Simulation summary

formula	symmetry	theory	remark	result	experimental value
Mn2CrO6	P1	r2SCAN+U	-	highest magnetic moment on any atom 2.65 μ_B; saturation magnetic polarisation Js 0.66 T; FM stabilisation energy against the most favourable competing order -5 meV per magnetic atom	-
phenacite-type Li2WO4	-	HSE06	-	magnetic moment 0.00 μB/atom	-
KMnF4	R-3	r2SCAN	-	magnetic moment 0.67 μB/atom	-
Zr3Fe	No. 12	r2SCAN	-	formation energy 0.00 eV/atom	-
LuPaPt2	No. 38	r2SCAN	-	D_calc 15.42 g/cm^3; ΔE vs. competing phases -43 meV atom⁻¹; cohesive energy (E_coh) 6.75 eV/atom; DOS at the Fermi level 0.72 per eV per atom	-
Rb2KFeF6	No. 87	r2SCAN+U	the magnetic order is undecided	magnetic moment 0.50 μB/atom	-
Fe2Co	No. 129	r2SCAN	-	magnetic moment 2.40 μB/atom	-
La2Cu2In	No. 127	r2SCAN	-	cell volume per atom 24.3 Å³/atom	volume = 24.39 Å³/atom (diffraction)
CrVAsO6	No. 149	r2SCAN	-	calculated band gap Eg 0.53 eV	-
Ti2PoO6	No. 162	r2SCAN+rVV10	-	D_calc 6.27 g/cm^3; ΔE vs. competing phases 3 meV atom⁻¹; cohesive energy (E_coh) 5.90 eV/atom	-
RbTl4Br5	No. 123	rev-vdW-DF2	-	formation energy -1.04 eV/atom	-
YTiB4	No. 191	the RPA on formation and cohesion (on PBEsol's orbitals)	from hcp Ti	RPA formation energy -0.83 eV/atom	-
Na2Ir3CdGe4	No. 21	r2SCAN	-	D_calc 9.20 g/cm^3; cohesive energy (E_coh) 4.27 eV/atom; DOS at the Fermi level 0.34 per eV per atom	-
beta-BaZn2As2	-	PBE	-	magnetic moment 0.00 μB/atom	-
MgV4O5	No. 12	r2SCAN	-	magnetic moment 0.00 μB/atom	-
K2Mg3SiP4	No. 21	r2SCAN	-	formation energy -0.69 eV/atom	-